{"compound": "AlB2-type NbB₂", "system": "(101̄0) plane strained biaxially by +2.4%", "method": "HSE", "electronic density of states near the Fermi level (within about 0.2 eV) [states/eV per atom]": 0.288, "average v_F [10⁵ m/s]": 9.948, "ΔE vs. the undeformed cell [meV atom⁻¹]": 22.03, "average in-plane stress (tensile positive) [GPa]": 15.45}
{"compound": "In5Ga3Te8", "space_group": "Pm", "system": "+1% biaxial strain in the (001) plane", "method": "DFT-LDA", "atomic volume [Å3/atom]": 27.8}
{"compound": "MgTiFe₄", "space_group": "F4̄3m, cubic", "system": "+1% strain along [111], no Poisson relaxation", "method": "r2SCAN+rVV10", "remark": "doubtful", "electronic density of states near the Fermi level (within about 0.2 eV) [states/eV per atom]": 0.969, "spin polarization near E_F [%]": -67.41, "max. atomic spin moment m_s [μB]": 2.520, "orbital moment m_orb of the most strongly magnetic element [μB]": 0.048, "ΔE vs. the undeformed cell [meV atom⁻¹]": 0.830, "tension-positive uniaxial stress [GPa]": 2.208}
{"compound": "Ca₂AuO₂Cl", "space_group": "R3̄m, rhombohedral", "system": "(0001) plane strained biaxially by -2%", "method": "HSE", "theoretical minimum direct energy gap [eV]": 3.979, "ΔE vs. the undeformed cell [meV atom⁻¹]": 6.330, "average in-plane stress (tensile positive) [GPa]": -2.719}
{"compound": "LaCrGe₃", "space_group": "P6₃/mmc, hexagonal", "experiment": "volume = 19.20 Å³/atom (295 K, diffraction)", "method": "GGA-PBE", "atomic volume [Å3/atom]": 19.2}
{"compound": "MnPdTe", "space_group": "R3m, rhombohedral", "method": "SevenNet-0 (machine-learned potential)", "E_form [eV/atom]": -0.24}
{"compound": "Mg₂LaPt", "space_group": "Cmcm, orthorhombic", "method": "r²SCAN", "a-axis length [angstrom]": 4.325, "length of lattice vector b [angstrom]": 10.46, "unit-cell parameter c [angstrom]": 8.297, "density ρ [g/cm^3]": 6.770, "average nearest-neighbor distance ⟨d_NN⟩ [angstrom]": 2.840}
{"compound": "LaYO₃", "space_group": "R3̄, rhombohedral", "system": "(112̄0) plane strained biaxially by -0.75%", "method": "HSE", "theoretical energy gap [eV]": 5.50}
{"compound": "C10H8BrN3O2", "space_group": "P21/m", "system": "-1% biaxial strain in the (001) plane", "method": "r2SCAN+D3(BJ)", "a-axis length [angstrom]": 6.852, "length of lattice vector b [angstrom]": 6.666, "unit-cell parameter c [angstrom]": 11.39, "density ρ [g/cm^3]": 1.871, "average nearest-neighbor distance ⟨d_NN⟩ [angstrom]": 1.201, "shortest N–X distance (X in the first shell) [angstrom]": 1.235}
{"compound": "SrPdCl₆", "space_group": "R3̄m, rhombohedral", "method": "PET-MAD-S 1.6 (machine-learned potential)", "remark": "doubtful: it relaxed to a cell whose proportions differ from the given one's by over 8%", "elastic stiffness coefficient c44 [GPa]": 20.54, "Poisson's ratio (Voigt–Reuss–Hill average)": 0.133, "polycrystalline longitudinal sound velocity [km/s]": 3.180, "transverse sound velocity v_t of the polycrystalline aggregate [km/s]": 2.068, "Debye temperature (elastic) [K]": 217.5}
{"compound": "brookite TiO2", "space_group": "Pbca", "system": "+1.5% biaxial strain in the (001) plane", "experiment": "unstrained TiO2 (Pbca): volume = 10.72 Å³/atom (diffraction)", "method": "Buckingham (force field)", "atomic volume [Å3/atom]": 10.7}
{"compound": "CoPt₃Al₂", "space_group": "P4mm, tetragonal", "method": "GGA-PBEsol", "remark": "doubtful", "magnetic moment [Bohr magnetons per atom]": 0.09}
{"compound": "NaLiBa2Nb4O12", "space_group": "I4/mmm", "system": "at 6 GPa", "method": "r²SCAN", "a-axis length [angstrom]": 7.935, "unit-cell parameter c [angstrom]": 7.947, "density ρ [g/cm^3]": 5.763, "average nearest-neighbor distance ⟨d_NN⟩ [angstrom]": 2.124, "shortest Li–X distance (X in the first shell) [angstrom]": 2.494, "longest Li–X distance (X = first-shell neighbor) [angstrom]": 2.945}
{"compound": "Zr₄GaSi", "space_group": "I422, tetragonal", "system": "6 GPa", "method": "GGA-PBEsol", "electronic density of states near the Fermi level (within about 0.2 eV) [states/eV per atom]": 0.709}
{"compound": "Ga₆PAs₅", "space_group": "C2, monoclinic", "method": "HSE", "a-axis length [angstrom]": 12.62, "length of lattice vector b [angstrom]": 5.644, "unit-cell parameter c [angstrom]": 7.985, "density ρ [g/cm^3]": 5.070, "average nearest-neighbor distance ⟨d_NN⟩ [angstrom]": 2.423, "β angle of the conventional unit cell [°]": 108.4}
{"compound": "tetragonal SrHfO3", "space_group": "I4/mcm", "experiment": "SrHfO3 (cubic perovskite, Pm-3m): band gap = 6.1 eV", "method": "PBE0", "theoretical energy gap [eV]": 6.58}
{"compound": "CdSn₂O₂I₂", "space_group": "C2/m, monoclinic", "system": "in the CdSn₂O₂Br₂ lattice", "method": "vdW-DF3-opt2", "theoretical energy gap [eV]": 1.26}
{"compound": "RbLiHgTe2", "space_group": "I-4m2", "method": "DFT-LDA", "elastic stiffness coefficient c13 [GPa]": 15.94, "elastic stiffness coefficient c33 [GPa]": 40.56, "elastic stiffness coefficient c44 [GPa]": 8.90, "Poisson's ratio (Voigt–Reuss–Hill average)": 0.300, "polycrystalline longitudinal sound velocity [km/s]": 2.587, "transverse sound velocity v_t of the polycrystalline aggregate [km/s]": 1.383}
{"compound": "CdPt₂Al", "space_group": "P4/mmm, tetragonal", "system": "in the MgPt₂Al lattice", "method": "WC", "electronic density of states near the Fermi level (within about 0.2 eV) [states/eV per atom]": 0.374, "average v_F [10⁵ m/s]": 6.557}
{"compound": "YScZr₆Cu₄", "space_group": "Pmm2, orthorhombic", "method": "GGA-PBEsol", "remark": "doubtful: it relaxed to a cell whose proportions differ from the given one's by over 8%", "atomic volume [Å3/atom]": 19.2}
{"compound": "HfTiCoSi₂", "space_group": "I4̄m2, tetragonal", "method": "r²SCAN", "theoretical energy gap [eV]": 0.00}
{"compound": "NTe", "space_group": "Cmcm", "system": "started as Cmcm", "method": "HSE", "remark": "doubtful: it includes the strain energy of another functional's geometry", "E_form [eV/atom]": 1.00}
{"compound": "Ge₂SiC", "space_group": "R3̄m, rhombohedral", "system": "0.5 GPa", "method": "DFT-LDA", "electronic density of states near the Fermi level (within about 0.2 eV) [states/eV per atom]": 0.200}
{"compound": "Fe2InGa3Se8", "space_group": "C2", "system": "spins ferromagnetic", "method": "MS-PBEl", "magnetic moment [Bohr magnetons per atom]": 0.57}
{"compound": "MgCdRh₈Zn₄Si₂", "space_group": "I4/mmm, tetragonal", "system": "strained +3% in shear between [001] and [100]", "method": "r²SCAN", "electronic density of states near the Fermi level (within about 0.4 eV) [states/eV per atom]": 0.314, "ΔE vs. the undeformed cell [meV atom⁻¹]": 3.976, "shear stress τ [GPa]": 3.105}
{"compound": "B-Ta₂O₅", "system": "(100) plane strained biaxially by +1%", "experiment": "unstrained Ta2O5 (phase not stated): band gap = 4.2 eV (300 K)", "method": "GW (G0W0 from HSE06)", "theoretical energy gap [eV]": 5.08}
{"compound": "LaLiCu₂Ni₂", "space_group": "P3̄m1, trigonal", "method": "r²SCAN", "electronic density of states near the Fermi level (within about 0.2 eV) [states/eV per atom]": 0.526}
{"compound": "SrIr₂P₂", "space_group": "I4/mmm, tetragonal", "system": "+1.5% uniaxial strain parallel to [110]", "method": "HSE", "electronic density of states near the Fermi level (within about 0.2 eV) [states/eV per atom]": 0.327, "ΔE vs. the undeformed cell [meV atom⁻¹]": 3.900, "tension-positive uniaxial stress [GPa]": 4.442}
{"compound": "MgCdTe2", "space_group": "Amm2", "system": "+3% uniaxial strain along [010]", "method": "LAK", "median optical transition energy [eV]": 5.023, "ΔE vs. the undeformed cell [meV atom⁻¹]": 2.115, "tension-positive uniaxial stress [GPa]": 0.595}
{"compound": "RhCo₃Al₄", "space_group": "P4/mmm, tetragonal", "method": "rSCAN", "theoretical energy gap [eV]": 0.00}
{"compound": "K₄AuI₂Cl", "space_group": "Cmmm, orthorhombic", "method": "WC", "remark": "doubtful: it includes the strain energy of another functional's geometry", "energy relative to the P1̄ ordering [meV atom⁻¹]": 6.883}
{"compound": "BaIrO2", "space_group": "Cmcm", "system": "+2% biaxial strain in the (010) plane", "method": "HSE12s", "electronic density of states near the Fermi level (within about 0.2 eV) [states/eV per atom]": 0.374, "ΔE vs. the undeformed cell [meV atom⁻¹]": 7.321, "average in-plane stress (tensile positive) [GPa]": 3.279}